HSE06 run on ordered Ge0.3Si0.7 (Imm2, No. 44) finished: calculated band gap = 1.1 eV [measured: Ge0.3Si0.7 (alloy, amorphous): optical gap 1.55 eV (film, hydrogenated (a-Si1-xGex:H), glow discharge)]
HSE06@PBE run on InAlGa2O6 (Cm, No. 8) finished: calculated band gap = 3.8 eV
LDA run on VMnC2 (11-20) (P-6m2, No. 187), film 8.0 angstroms in thickness (remark: doubtful) finished: calculated band gap = 0.0 eV
r²SCAN run on rock-salt CaO (Fm-3m) finished: calculated band gap = 4.2 eV [measured: band gap 7.0 eV]
r²SCAN run on AlCu (P4/mmm) finished: calculated band gap = 0.0 eV [measured: AlCu (body-centered orthorhombic): band gap 0 eV (metallic, no gap)]
WC run on tetragonal zirconium dioxide (100), film 7.2 angstroms in thickness finished: calculated band gap = 3.5 eV [measured: bulk ZrO2 (tetragonal, P42/nmc): band gap 5.8 eV]
HSE06@PBE run on silver sulphide (Ag2S) (Cmcm, No. 63) finished: calculated band gap = 2.2 eV [measured: Ag2S (P21/c): band gap 1.0 eV (300 K)]
optB86b-vdW run on AgTi (100) (P4/nmm, No. 129), film 5.7 angstroms in thickness finished: calculated band gap = 0.0 eV
r²SCAN run on hexagonal Ag2O (P-3m1), (11-20) surface, 7.7 Å film finished: calculated band gap = 0.0 eV [measured: bulk Ag2O (Pn-3m): band gap 1.2 eV (approximate value)]
HSE06 run on sphalerite-type cadmium selenide (110), film 8.6 angstroms in thickness finished: calculated band gap = 2.3 eV [measured: bulk CdSe (sphalerite, F-43m): band gap 1.7 eV (300 K, direct)]
LDA run on In3ZnSe3S (Pm-3m, No. 221) finished: calculated band gap = 0.0 eV
HSE06 run on ordered Mg0.5Zn0.5Se (10-10) (P63mc, No. 186), film 3.5 angstroms in thickness finished: calculated band gap = 3.6 eV
PW91 run on Ti6GaAl5 (C2/m) finished: calculated band gap = 0.0 eV
PBE run on ordered Si0.5Ge0.5 (010) (Ama2, No. 40), H-capped slab of thickness 11.1 Å finished: calculated band gap = 1.1 eV [measured: Si0.5Ge0.5 (alloy, amorphous): optical gap 1.45 eV (film, hydrogenated a-Si,Ge:H, about 50 at.% Ge, glow discharge, Tauc plot)]
PW91 run on ordered Sr0.5Ca0.5F2 (R-3m, No. 166) finished: calculated band gap = 7.1 eV
PBEsol run on ordered ScGa0.5Al0.5 (Cmmm, No. 65) finished: calculated band gap = 0.0 eV